First-principles data

At the GGA-PBE level, the (100) surface of Ga2AlAs3 (space group I-4m2) (10.2 Å film) shows a calculated smallest direct gap of 1.165 eV.

According to PBE0@PBE, a (0 0 1) slab of monoclinic lithium carbonate (film 8.7 angstroms in thickness) has a calculated smallest direct gap of 7.582 eV. Measurements on bulk Li2CO3 (C2/c) find an optical gap of 7.5 eV (roughly, between 7.1 and 7.6 eV by the onset's assumed shape, at 295 K, by reflection electron energy loss spectroscopy).

According to r²SCAN, the (100) surface of Hg2ZnTeS2 (space group Imm2) (8.6 Å film) has a calculated smallest direct gap of 1.477 eV.

According to LDA (VWN), a sheet of SiS2 (space group P42/nmc) (3 layers) has a calculated smallest direct gap of 1.863 eV.